Computed values

When Ge2SSe3 [C2, #5] (under +2% of biaxial strain in the (100) plane ({001} on the underlying tetragonal axes)) is calculated with PBEsol, the computed widest gap near the Fermi level is 1.722 eV and the computed gap between filled and empty levels is 1.722 eV.
When a neutral vacant Li site (Va_{Li}) in LiC [Immm, #71] (under -1% of biaxial strain in the (001) plane, 64-atom cell) is calculated with PW91, the computed widest gap near the Fermi level is 3.311 eV and the computed gap between filled and empty levels is 0.000 eV.
When Al5InP6 [P3m1, #156] is calculated with HSE06, the computed widest gap near the Fermi level is 2.089 eV and the computed gap between filled and empty levels is 2.089 eV.
We ran HSE06 on Mo4Se7Te [P3m1, #156] and found that its computed widest gap near the Fermi level is 0.940 eV and its computed gap between filled and empty levels is 0.940 eV.
When a neutral F interstitial in LiBaF3 [Pm-3m] (40-atom cell) is calculated with revPBE+D3(BJ), the computed widest gap near the Fermi level is 5.115 eV and the computed gap between filled and empty levels is 1.034 eV. In the lab, undoped LiBaF3 (Pm-3m) shows a band gap of 9.8 eV.
We ran HSEsol on Nb replacing Hf (Nb_{Hf}) in o-HfO2 [Pca21, #29] (1 in 8) and found that its computed widest gap near the Fermi level is 3.222 eV, its computed gap between filled and empty levels is 1.703 eV, its net spin moment of the cell is 1 μB and its largest spin moment on one atom is 0.473 μB. Measurements on undoped HfO2 (phase not stated) find a band gap of 5.8 eV.
We ran PBEsol on N replacing O (N_{O}) (next to 1 Ga and 3 In) in InZnGaO4 [R3m, #160] (1 in 16) and found that its computed widest gap near the Fermi level is 1.011 eV and its computed gap between filled and empty levels is 0.000 eV. Experiment gives undoped InZnGaO4 (R-3m) a band gap of 3.27 eV (powder, optical gap).
When sinoite (Si2N2O) is calculated with PBE, the computed widest gap near the Fermi level is 4.906 eV and the computed gap between filled and empty levels is 4.906 eV.
When B1 NaF is calculated with HSEsol, the computed widest gap near the Fermi level is 8.373 eV and the computed gap between filled and empty levels is 8.373 eV. In experiments on it, the band gap is 11.5 eV (approximate).
We ran LDA on Br replacing S (Br_{S}) in a sheet of WS2 (1 in 24) and found that its computed widest gap near the Fermi level is 1.630 eV and its computed gap between filled and empty levels is 0.000 eV.
When the neutral O self-interstitial (O_{i}) in TiO2 [P6222, #180] (27-atom cell) is calculated with HSE06, the computed widest gap near the Fermi level is 4.382 eV and the computed gap between filled and empty levels is 4.382 eV. In the lab, undoped TiO2 (anatase, I41/amd) shows a band gap of 3.2 eV (bulk value).
We ran r2SCAN on Cd substituting for Al (6-fold site) in Al4GeO8 [C2/m] (1 in 8) and found that its computed widest gap near the Fermi level is 3.494 eV and its computed gap between filled and empty levels is 0.000 eV.
When a neutral Si vacancy in Si2CN4 [Aea2] (28-atom cell) is calculated with HSE06@PBE, the computed widest gap near the Fermi level is 4.014 eV, the computed gap between filled and empty levels is 0.284 eV, the net spin moment of the cell is 4 μB and the largest spin moment on one atom is 0.301 μB.
When Ta replacing W (Ta_{W}) (site 1 of 3) in MoW3O12 [P4, #75] (1 in 6) is calculated with PBEsol (remark: doubtful), the computed widest gap near the Fermi level is 0.505 eV.
When a neutral Al-on-P antisite (site 1 of 3) in InGa3Al2P6 [P-4m2] (24-atom cell) is calculated with PBE (remark: doubtful: the moment doesn't fit the electron count, so bands are partly filled on this k-mesh), the computed widest gap near the Fermi level is 0.261 eV and the computed gap between filled and empty levels is 0.000 eV.
We ran HSE06 on a neutral vacant Se site (Va_{Se}) in a sheet of BiSbSeTe2 (35-atom cell) and found that its computed widest gap near the Fermi level is 0.776 eV and its computed gap between filled and empty levels is 0.776 eV.